Simulation summary

Calculations on wurtzite InP (space group P6₃mc, no. 186) with DFT-PBEsol yield a volume of 25.3 Å3/atom. In experiments on InP (F-43m), the volume is 25.03 Å³/atom (diffraction).

Calculations on NbAg (space group Cmmm) with DFT-PBEsol yield a volume of 16.9 Å3/atom.

Calculations on CN₅Nb₃Ta₃ (space group Cm, no. 8) ((001) biaxial strain, ε = -1.6%) with DFT-PBEsol yield a volume of 10.3 Å3/atom.

Calculations on O₇TeZr₄ (space group Pmm2, no. 25) (+1.2% [010] uniaxial strain) with PET-OMAD-S (machine-learned potential) yield a volume of 14.1 Å3/atom.

Calculations on NiPd (space group P3̄m1, no. 164) (-1% [112̄0] uniaxial strain) with EAM (force field) yield a volume of 13.1 Å3/atom.

With DFT-PBE, we obtain for C₂HfN₃Ta₄ (space group R3m, no. 160) (at 8 GPa) a volume of 11.0 Å3/atom.

With PBE+D3(BJ), we obtain for AlB₃N₃P (space group Pmm2, no. 25) a volume of 11.5 Å3/atom.

Calculations on AsGaLuP (space group Pmm2, no. 25) ((010) biaxial strain, ε = -0.8%) with PET-OMat-S (machine-learned potential) yield a volume of 26.4 Å3/atom.

Calculations on F₄K₂Ni (space group I4/mmm, no. 139) with DFT-PBEsol yield a volume of 14.8 Å3/atom. In experiments on it, the volume is 15.06 Å³/atom (diffraction).

With SevenNet-l3i5 (machine-learned potential), we obtain for rock-salt CsCl (space group Fm-3m) a volume of 44.9 Å3/atom. Experiment gives it a volume of 43.24 Å³/atom (diffraction).

With PET-MAD-S 1.6 (machine-learned potential), we obtain for ordered Hg₀.₅Zn₀.₅Se (space group P3m1, no. 156) a volume of 26.1 Å3/atom.

Calculations on InGaO3 (space group P63/mmc) with DFT-PBEsol yield a volume of 11.6 Å3/atom. In experiments on InGaO3 (P63/mmc), the volume is 11.42 Å³/atom (diffraction).

Calculations on Ge3SiO8 (space group C2/m) with rigid-ion Morse (force field) yield a volume of 9.1 Å3/atom.

With PET-OMat-S (machine-learned potential), we obtain for F₄In₂Ni (space group I4/mmm, no. 139) (remark: not the ground state) a volume of 17.1 Å3/atom.

Calculations on SiSn (space group F-43m) with GFN1-xTB (tight binding) yield a volume of 27.5 Å3/atom.

With DFT-PBEsol, we obtain for LiO₁₃Ti₈ (space group R3̄, no. 148) (at 4 GPa) a volume of 10.5 Å3/atom.